- CuAuInGaTe4 in I-4, #82: HSE06+D3 volume 28.8 A^3/atom
- V2O5 (divanadium pentoxide) in C2/m, #12: r²SCAN+rVV10 density 3.50 g/cc, E_compound − E_competing phases 15 meV atom⁻¹, E_coh 5.94 eV/atom; vs measured: V2O5 (Pmmn): density 3.357 g/cm³, cohesive energy 5.68 eV per atom (atomization enthalpy at 298 K, from measured heats, thermochemical cycle)
- GdAg3 in Pmmn: r2SCAN volume 20.5 A^3/atom
- Na2MnO2(100) surface in C2/c, #15: the study of adsorption in HSE06+D4 (starting from r²SCAN's structures) CH3 adsorption energy (HSE06+D4) 0.83 eV
- SrMg2N2 in P-3m1, #164: a fit to the RPA's screening (on r²SCAN's bands) range-separation parameter μ 1.30 Å⁻¹
- β-HfNBr in R-3m: HSE06 calculated direct gap Eg^dir 3.48 eV
- LaPt4Zn6 in P-6m2, #187: r2SCAN E_f -0.68 eV/atom
- LuRh2Tl in Fm-3m, #225: r2SCAN volume 17.7 A^3/atom
- PbFCl-type praseodymium oxide chloride, hydrogen in an interstitial position: r²SCAN+rVV10, against HSE06's band edges (remark: 4f levels left out) depth of the defect's deepest level from the nearer band edge 1.89 eV, position of the defect's donor level below E_CBM 1.89 eV, acceptor energy level EA measured from the top of the valence band 4.04 eV, formation energy of H_i⁺ at the VBM -1.60 eV
- CoPt3Si8 in Pm-3m: LDA compression modulus 179 GPa
- LiY18Cu5Si6S42 in R3: r²SCANh E_f -1.83 eV/atom
- CuGaSe2 (CGSe) in Pna21, #33: r²SCAN+rVV10 net magnetization 0.00 μ_B/atom
- hexagonal gadolinium indate(11-20) surface: r2SCAN r2SCAN molecular adsorption energy of H2 -0.14 eV
- NdMg2Ga4(112) surface in Immm, #71: r2SCAN surface energy γ 0.92 J/m^2
- PdGa(100) surface in P213, #198: r2SCAN E_ads(C) from r2SCAN 4.12 eV, r2SCAN-calculated adsorption energy E_ads for CH3 0.81 eV, r²SCAN adsorption energy difference ΔE_C − ΔE_CH3 3.31 eV
- BaPdTl3 in I4mm, #107: r2SCAN shear modulus μ 12 GPa, E 34 GPa
- MnFeSi2 in P21, #4: r2SCAN density 6.10 g/cc, E_compound − E_competing phases 40 meV atom⁻¹, E_coh 4.60 eV/atom, electronic density of states at the Fermi level N(EF) 0.50 per eV per atom
- Mn2Pd7Sn3 in P-3m1, (11-20) surface: r2SCAN surface energy γ 1.16 J/m^2
- MoGe2 in Pnma, (101) surface: r2SCAN work function 4.55 eV
- Bi3GeS6 in Cmc21, #36: HSE06 calculated bandgap energy 0.00 eV
- YCo6P4 in P-6m2, #187: r2SCAN shear modulus μ 106 GPa, E 271 GPa
- NiAs-type PtSn in P63/mmc, #194: r2SCAN volume 20.3 A^3/atom; vs measured: volume 19.78 Å³/atom (diffraction)
- LuTa3O9 in Pnma, #62: r2SCAN energy gain on self-trapping of an excess electron 0.10 eV, separation between the self-trapped electron level and the bottom of the conduction band 0.64 eV
- PtSe in P42/mmc, #131: r2SCAN density 10.51 g/cc, E_compound − E_competing phases 17 meV atom⁻¹, E_coh 4.48 eV/atom